Calculated properties

DFT-PBEsol gives hafnium germanate in P2<sub>1</sub>/c an electron effective mass m* of 0.42 m_0.
DFT-HSE06 predicts that Ti<sub>2</sub>ZrRuN<sub>4</sub> in P-6m2 (at 9 GPa) (remark: doubtful: the cell isn't fully relaxed) has a V/N of 10.0 Å3/atom.
DFT-r2SCAN predicts that TaVMoGa4 in I-4m2 has an E<sub>f</sub> of -0.16 eV per atom.
DFT-r2SCAN predicts that germanium(IV) oxide in I4<sub>1</sub>/amd (remark: doubtful: two programs disagree under PBEsol) has an E<sub>f</sub> of -1.74 eV per atom. In experiments on GeO2 (phase not stated), the formation enthalpy is -551 kJ/mol (298 K).
rev-vdW-DF2 gives Pb<sub>2</sub>NbO<sub>4</sub> in I4/mmm an average DOS within approximately ±0.2 eV of the Fermi level of 0.455 states/eV per atom.
PBEsol+DMFT predicts that Mn<sub>2</sub>Ru<sub>5</sub>Co in P3m1 has a highest long-lived on-site d-electron moment in the paramagnetic (PM) phase of 3.265 μB and a max. d-shell μ<sub>inst</sub> of 3.514 μB.
DFT-r2SCAN predicts that In<sub>2</sub>BP<sub>2</sub>As in I-4m2 has a G<sub>VRH</sub> of 38.95 GPa, a Hill Young's modulus E<sub>H</sub> of 100.7 GPa, a single-crystal elastic constant C11 of 134.6 GPa, a single-crystal elastic constant C12 of 37.55 GPa and a single-crystal elastic constant C13 of 60.53 GPa.
r2SCAN+D3(BJ) predicts that C<sub>14</sub>H<sub>18</sub>Br<sub>2</sub>N<sub>2</sub>Pd in P-1 (at 6 GPa) (remark: doubtful) has an electron effective mass m* of 2.72 m_0.
DFT-r2SCAN gives Pb3GeO8 in P2 a shortest O–neighbor distance in the first coordination shell of 1.882 Å and a maximum distance from O to its first-shell neighbors of 2.216 Å.
DFT-r2SCAN gives PdIn5 in P4/mmm (-1.5% uniaxial strain along [110]) a mean lateral strain ε<sub>lat</sub> of 0.564 %.
HSE06+D3(BJ) predicts that Bi2Te3-type In2Te3 in R-3m has a V/N of 28.9 Å3/atom. Experiment gives In2Te3 (F-43m) a volume of 35.18 Å³/atom (diffraction).
MACE-MPA-0 (machine-learned potential) predicts that TaRuCoGa in P-42m has a V/N of 14.0 Å3/atom.
r2SCAN+D3(BJ) gives C<sub>18</sub>H<sub>10</sub>Te<sub>4</sub> in P-1 (at 4.5 GPa) a lattice constant a of 6.422 Å, a unit-cell parameter c of 8.114 Å, a crystal density of 3.580 g/cm³, a mean nearest-neighbour (NN) spacing of 1.281 Å, a shortest H–neighbor distance in the first coordination shell of 1.075 Å and a maximum distance from H to its first-shell neighbors of 1.088 Å.
DFT-r2SCAN predicts that Al<sub>3</sub>Ga<sub>3</sub>S<sub>6</sub>TeSe<sub>2</sub> in Cm (+3% biaxial strain in the (001) plane, other dimensions held) has a computed minimum direct energy gap of 1.113 eV.
DFT (LDA) gives Hf<sub>7</sub>AlC<sub>2</sub>N<sub>2</sub> in Pmm2 (+3% biaxial strain in the (001) plane) an average DOS within approximately ±0.4 eV of the Fermi level of 0.515 states/eV per atom.
SevenNet-0 (machine-learned potential) predicts that Ag2HgGeSe4 in Pmn21 has a G<sub>VRH</sub> of 8.38 GPa, a Hill Young's modulus E<sub>H</sub> of 23.56 GPa, a Voigt-Reuss-Hill Poisson ratio ν<sub>VRH</sub> of 0.406, a longitudinal wave velocity of the polycrystalline aggregate of 2.959 km s⁻¹, an aggregate shear-wave velocity V<sub>S</sub> of 1.178 km s⁻¹ and a Θ<sub>D</sub> (elastic) of 131.4 K.